## CaLa2Bi2HfO4 (Amm2)
r²SCAN results
K_0: 65 GPa

## intermetallic LaAg8Ga4 (I4/mcm)
PBEsol results
mass per unit volume: 8.84 g/cm3
energy relative to competing phases: 63 meV per atom
N(E_F): 0.43 per eV per atom

## HfOsTe (hafnium osmium telluride) (F-43m)
HSE06, intrinsic part, bands filled at 300 K results
spin Hall conductivity (HSE06): 15 ħ/e S/cm
HSE06 spin Hall conductivity with spin polarization parallel to the spin current: 0 ħ/e S/cm

## Hf3SnN (hafnium tin nitride) (Cmcm), spin-orbit: if heavy
Ziman's formula (on r²SCAN's electron-phonon coupling, with PBEsol's spin-orbit correction) results
d ln ρ_e-ph/dT at room temperature (r2SCAN, SOC-corrected where applicable): 0.361 % per K

## intermetallic La4MgPd (F-43m)
PBEsol results
mean atomic volume: 30.3 Å³ per atom

## Sc2TeO6 (P4_2/mnm), (2 0 1) surface
r²SCAN results
γ_surf: 1.48 J/m2

## La2BeO4 (lanthanum beryllium oxide) (Pnma)
r²SCAN results
mass per unit volume: 5.55 g/cm3
energy relative to competing phases: 127 meV per atom
cohesive energy (E_coh): 6.64 eV/atom

## hexagonal ErGaO3
r²SCAN results
K_0: 184 GPa

## La2Sc2Sb3Te (R-3m)
r²SCAN results
shear elastic modulus: 34 GPa
E: 86 GPa

## Ga2O3 (gallium oxide) (Ia-3)
r²SCAN results
mean atomic volume: 9.9 Å³ per atom
observed: Ga2O3 (C2/m): volume = 10.44 Å³/atom (273 K, diffraction)

## La6Al14Sn18Ge2Sb19 (P-3m1)
PBEsol results
K_0: 50 GPa

## Ra2BaCoO4(O2) (P-1)
r²SCAN+U results
E_form: -2.11 eV/atom

## alpha-PbO2-type MnF2
HSE06 results
E_form: -2.92 eV/atom
observed: MnF2 (P42/mnm): formation enthalpy = -189 kcal/mol (single crystal, 298 K)

## Zn2Sc2O5 (zinc scandium oxide) (R3m)
Boltzmann equation in r²SCAN results
ratio of coherence conductivity κ_c to total lattice thermal conductivity κ_L at room temperature (BTE with the r2SCAN functional): 3.00 %
κ_ph anisotropy ratio (max/min, 300 K, r2SCAN-BTE): 1.45
minimum principal component of κ_ph(300 K) from the BTE at the r²SCAN level: 8.13 W/(m K)
r2SCAN Boltzmann-equation mean phonon linewidth relative to frequency at room temperature: 2.60 %
r2SCAN direction-averaged lattice thermal conductivity κ_L at room temperature: 10.6 W/(m K)

## Ga2GeTe (Pmn21)
r²SCAN+rVV10 results
mass per unit volume: 5.37 g/cm3
energy relative to competing phases: 42 meV per atom
cohesive energy (E_coh): 3.34 eV/atom

## Cs2TlInAs2 (cesium thallium indium arsenide) (Ibam), (1 3 0) surface
r²SCAN+rVV10 results
remark: may be polar
γ_surf: 0.29 J/m2